First-principles data

HSE06 predicts that La$_4$Zr$_4$Bi$_3$Pb intermetallic in I4mm, no. 107 has a density of states within about 0.4 eV of the Fermi level of 0.761 states/eV per atom and an energy of mixing from LaZrBi and LaZrPb in the P4/nmm structure of -2.657 meV/atom. When Mn3GaC (Pm-3m) is measured, the ordered moment is 1.54 μB (powder, for Mn, 150 K, neutron diffraction). HISS gives manganese gallium carbide (Mn$_3$GaC) in Pm-3m, no. 221 a density of states within about 0.4 eV of the Fermi level of 0.129 states/eV per atom, a spin polarisation near the Fermi level of 62.98 % and a largest spin moment on one atom of 3.979 μB. r²SCAN predicts that LaPdHgGa2 in F222 has a density of states within about 0.4 eV of the Fermi level of 0.567 states/eV per atom and a highest zone-centre vibration of the computed cell of 216.9 cm⁻¹. SCAN+rVV10 gives cadmium lead sulfide (CdPbS$_2$) in P4/mmm, no. 123 a density of states within about 0.4 eV of the Fermi level of 0.114 states/eV per atom and an energy of mixing from PbS and CdS in the Fm-3m structure of 77.72 meV/atom. r²SCAN predicts that ScNbSn intermetallic in P4/nmm, no. 129 has a density of states within about 0.4 eV of the Fermi level of 0.769 states/eV per atom and a highest zone-centre vibration of the computed cell of 232.3 cm⁻¹. TPSS predicts that ordered Ba$_{0.5}$Sr$_{0.5}$InO$_3$ in Fm-3m, no. 225 has a density of states within about 0.4 eV of the Fermi level of 0.862 states/eV per atom. r²SCAN gives lutetium indium tin oxide (Lu$_2$InSn$_3$O$_6$) in C2/m, no. 12 ((010) biaxial strain, ε$_∥$ = -3%, ε$_⊥$ = 0) a density of states within about 0.4 eV of the Fermi level of 0.121 states/eV per atom, an energy relative to the unstrained cell of 29.12 meV/atom and a mean in-plane stress, positive in tension of -10.31 GPa. LDA gives V3Si5Ge in C2 a density of states within about 0.4 eV of the Fermi level of 0.476 states/eV per atom. v2-sregTM gives rock-salt InAs in Fm-3m a density of states within about 0.4 eV of the Fermi level of 0.511 states/eV per atom. PBEsol gives ordered Mg$_{0.75}$Zn$_{1.25}$Ge in P-43m, no. 215 a density of states within about 0.4 eV of the Fermi level of 0.155 states/eV per atom and a highest zone-centre vibration of the computed cell of 268.3 cm⁻¹. BEEF-vdW predicts that VCrW intermetallic in Fmm2, no. 42 has a density of states within about 0.4 eV of the Fermi level of 0.625 states/eV per atom and an energy of mixing from V2W and Cr2W in the I4/mmm structure of -70.11 meV/atom. HISS predicts that ordered MgMnSi$_{0.75}$Ge$_{0.25}$ in I4mm, no. 107 (remark: not the ground state) has a density of states within about 0.4 eV of the Fermi level of 0.234 states/eV per atom, a spin polarisation near the Fermi level of -16.89 % and a largest spin moment on one atom of 4.348 μB. optB88-vdW predicts that ordered ScAgAl$_{0.25}$In$_{0.75}$ in Imm2, no. 44 has a density of states within about 0.4 eV of the Fermi level of 0.721 states/eV per atom. r²SCAN predicts that Ti$_3$Mo$_2$Al intermetallic in P4/mmm, no. 123 has a density of states within about 0.4 eV of the Fermi level of 0.961 states/eV per atom. HSE06 predicts that rock-salt tin monophosphide in Fm-3m, no. 225 (remark: doubtful) has a density of states within about 0.4 eV of the Fermi level of 0.256 states/eV per atom. r²SCAN gives La5YAu4Zn2 in I4mm a density of states within about 0.4 eV of the Fermi level of 0.805 states/eV per atom, a highest zone-centre vibration of the computed cell of 144.3 cm⁻¹ and an energy of mixing from Y3Au2Zn and La3Au2Zn in the P4/mmm structure of 6.995 meV/atom.